First-principles data

Formula  Symmetry  Case  Functional  Remark  Result  experiment
Cd2GeO4  C2/m  -  rSCAN  -  directional harmonic mean hole mass ⟨1/m_h*⟩⁻¹ 1.557 m_0  -
FeSi-type cobalt monosilicide  -  -1.2% strain applied along the [110] axis  PET-OMat-S (machine-learned potential)  without LO-TO splitting  top zone-centre optical mode 434 cm⁻¹  unstrained CoSi (B20 cubic, P213): highest zone-centre phonon 423.4 cm⁻¹ (single crystal, 40 K, inelastic neutron scattering)
rhombohedral Rb3K2AgSb2  R-3m  -  PET-OMAD-S+D3(BJ) (machine-learned potential)  -  volume per atom 35.0 Å3/atom  -
tetragonal ordered Ta0.5Nb0.5Pd  P4/mmm  -  vdW-DF-cx  -  density of states within about 0.4 eV of the Fermi energy 0.740 states/eV per atom  -
monoclinic GaAl4As2N3  C2  -  HSE06 hybrid DFT  -  calculated minimum vertical band gap 2.209 eV  -
rhombohedral NaAlPb2O6  R3  -  r2SCAN meta-GGA  -  ΔE_f -1.68 eV per atom  -
VPd7  I4/mmm  +2% uniaxial strain along [110], other dimensions held  PET-OMAD-S (machine-learned potential)  -  total energy per atom referenced to zero strain 5.102 meV/atom; uniaxial stress (tension positive) 5.529 GPa  -
In2Ge2ScGaS6  C2  -  DFT (PBEsol)  -  volume per atom 20.7 Å3/atom  -
cubic NaRa2O6Br  Fm-3m  -  HSE06 hybrid DFT  -  Hill-averaged Poisson ratio 0.269; polycrystalline longitudinal elastic wave velocity v_l 4.389 km s⁻¹; S-wave velocity of the polycrystalline material 2.468 km s⁻¹; θ_D from the mean sound velocity 335.0 K  -
ZrAu  Cmcm  on the lattice of ZrRh  HSE06 hybrid DFT  -  calculated band gap E_g 0.00 eV  -
tetragonal B2AsN  P-4m2  -  DFT (PBEsol)  -  frequency of the lowest Γ-point optical mode (negative values denote imaginary frequencies) 308.3 cm⁻¹  -
hexagonal SrHgSn  P63mc  under uniaxial strain of +2% in the [0001] direction, other dimensions fixed  HSE06 hybrid DFT  -  calculated band gap E_g 0.00 eV  -
tetragonal ZrV2  I4/mmm  -  r2SCAN+SOC  -  density of states within about 0.2 eV of the Fermi energy 1.176 states/eV per atom; average band velocity magnitude at E_F 2.688 10⁵ m/s  -
hexagonal Nb2AuC  P63/mmc  -  DFT (PBEsol)  without LO-TO splitting  top zone-centre optical mode 661 cm⁻¹  -
hexagonal TiVS2Te2  P-6m2  -  vdW-DF-C09  -  net magnetic moment μ 0.14 Bohr magnetons per atom  -
Mg2Ni4AsP3  Amm2  -  DFT (PBEsol)  -  mean As–neighbor distance (5 nearest neighbors) 2.345 angstrom  -
rhombohedral SrPdF6  R-3m  -  rev-vdW-DF2  doubtful  m_e* 1.60 m_0  -
tetragonal ScPt2Zn  I4/mmm  -  HSE06 hybrid DFT  -  elastic stiffness coefficient c13 133.6 GPa; elastic stiffness coefficient c33 246.6 GPa; elastic stiffness coefficient c44 88.72 GPa; Hill-averaged Poisson ratio 0.311; polycrystalline longitudinal elastic wave velocity v_l 4.487 km s⁻¹; S-wave velocity of the polycrystalline material 2.351 km s⁻¹  -
tetragonal VMnAl  I4mm  -  HISS  -  frequency of the lowest Γ-point optical mode (negative values denote imaginary frequencies) 281.2 cm⁻¹  -
rhombohedral Zn2TiGeO6  R3  -  BEEF-vdW  -  ΔE_f -1.95 eV per atom  -
HfZrTi2N4  Cmmm  -  rSCAN  doubtful: it includes the strain energy of another functional's geometry  ΔE_f -1.95 eV per atom  -
cubic YbPdAg4  F-43m  -  r2SCAN meta-GGA  -  volume per atom 19.0 Å3/atom  -
monoclinic Sr6Ag3Al2Sn  C2  -  HSE06 hybrid DFT  doubtful: it relaxed to a cell whose proportions differ from the given one's by over 8%  ΔE_f -0.28 eV per atom  -
orthorhombic LaYCu2Ga6  Amm2  -  MACE-MPA-0 (machine-learned potential)  -  ΔE_f -0.53 eV per atom  -
SnGe8C3  Pmm2  -  HSE06 hybrid DFT  -  calculated band gap E_g 0.00 eV  -
triclinic ordered GaAlTe0.5S1.5Se  P1  -  evGW@r2SCAN  -  calculated minimum vertical band gap 3.703 eV  -
rhombohedral Sc4S  R-3m  -  MS1  -  ΔE_f -0.72 eV per atom  -
CaAl2O4  P21/m  +1.2% uniaxial strain along [100]  HSE06 hybrid DFT  -  calculated minimum vertical band gap 6.876 eV  -
ZrAgIn  F-43m  -  SG4  -  calculated band gap E_g 0.00 eV  -
RbMgSbI6  P312  at 4 GPa  r2SCAN meta-GGA  -  volume per atom 37.6 Å3/atom  -
tetragonal Ti2PdNi3Al2  P-4m2  shear strain of +4.5% between the [001] and [100] directions  HSE06 hybrid DFT  -  calculated band gap E_g 0.00 eV  -
trigonal Al3AsSb2  P-3m1  -  PET-MAD-S 1.6 (machine-learned potential)  -  volume per atom 21.7 Å3/atom  -